B2 CoAl (space group Pm-3m) by PBE → bulk modulus B 180 GPa [experiment: bulk modulus 162 GPa]
HfSiC2 (space group P3m1) by SevenNet-0 (machine-learned potential) → bulk modulus B 202 GPa
LiAg (space group Pm-3m), using the LiPt cell parameters by PBE → bulk modulus B 110 GPa
LiTaRu2 (space group Fm-3m) by r2SCAN → bulk modulus B 201 GPa
cubic calcium titanium trioxide by BLYP → bulk modulus B 171 GPa [experiment: CaTiO3 (perovskite, Pnma): bulk modulus 177 GPa (adiabatic)]
BaHgO2 (space group R-3m) by PBE → bulk modulus B 50 GPa
marcasite-type ruthenium diarsenide by r2SCAN → bulk modulus B 162 GPa
ScInO3 (space group R32) by SevenNet-0 (machine-learned potential) → bulk modulus B 159 GPa